DFT results

1. orthorhombic ordered Sr2Mg0.5Zn0.5N2 (space group Cmmm), neutral strontium vacancy (V_Sr) (site 2 of 2), 30-atom simulation cell: r2SCANh computed largest eigenvalue gap in the neighborhood of the Fermi level 0.252 eV, computed HOMO-LUMO energy gap ΔE_HL 0.000 eV, maximum atom-resolved spin moment 0.461 μB
2. W4Se7Te (space group P3m1), Bi substituting for Se (site 2 of 7), 1 in 21: GGA-PBEsol computed largest eigenvalue gap in the neighborhood of the Fermi level 0.364 eV, computed HOMO-LUMO energy gap ΔE_HL 0.000 eV
3. Ruddlesden–Popper Ba3Zr2O7, phosphorus atom occupying an oxygen lattice site (P_O) (site 3 of 3), substituted fraction x = 1/14: PBE0 computed largest eigenvalue gap in the neighborhood of the Fermi level 1.959 eV, computed HOMO-LUMO energy gap ΔE_HL 0.000 eV, total spin magnetic moment of the cell 1 μB, maximum atom-resolved spin moment 0.383 μB
4. hexagonal KSrCO3F (space group P-6m2): PW91 computed largest eigenvalue gap in the neighborhood of the Fermi level 4.416 eV, computed HOMO-LUMO energy gap ΔE_HL 4.416 eV [experiment: optical gap = 6.36 eV (single crystal, UV transmission cut-off wavelength)]
5. monoclinic B2NP (space group Cm), neutral nitrogen self-interstitial (N_i), 36-atom simulation cell: GFN1-xTB (tight binding) computed largest eigenvalue gap in the neighborhood of the Fermi level 1.166 eV, computed HOMO-LUMO energy gap ΔE_HL 0.000 eV
6. rhombohedral TiSiC2 (space group R3m): revTPSS computed largest eigenvalue gap in the neighborhood of the Fermi level 1.243 eV, computed HOMO-LUMO energy gap ΔE_HL 1.243 eV
7. wurtzite AlP (space group P63mc): GGA-PBEsol computed largest eigenvalue gap in the neighborhood of the Fermi level 1.814 eV, computed HOMO-LUMO energy gap ΔE_HL 1.814 eV [experiment: AlP (F-43m): band gap = 2.52 eV (0 K, indirect)]
8. cubic CaHF (space group F-43m), barium atom occupying a calcium lattice site (Ba_Ca), substituted fraction x = 1/8: PBE0@PBE computed largest eigenvalue gap in the neighborhood of the Fermi level 6.327 eV, computed HOMO-LUMO energy gap ΔE_HL 6.327 eV
9. trigonal Al4In7GaN12 (space group P3m1): GGA-PBEsol computed largest eigenvalue gap in the neighborhood of the Fermi level 0.467 eV, computed HOMO-LUMO energy gap ΔE_HL 0.467 eV
10. Hf2SnSiO8 (space group I-4m2): HSE06@PBE computed largest eigenvalue gap in the neighborhood of the Fermi level 5.318 eV, computed HOMO-LUMO energy gap ΔE_HL 5.318 eV
11. AlB3N4 (space group Pm): HSE06@PBE computed largest eigenvalue gap in the neighborhood of the Fermi level 4.253 eV, computed HOMO-LUMO energy gap ΔE_HL 4.253 eV
12. monoclinic ordered Sc0.5In0.5N (space group C2/m), neutral scandium-on-indium antisite defect (Sc_In), 32-atom simulation cell: GGA-PBEsol computed largest eigenvalue gap in the neighborhood of the Fermi level 1.417 eV, computed HOMO-LUMO energy gap ΔE_HL 1.417 eV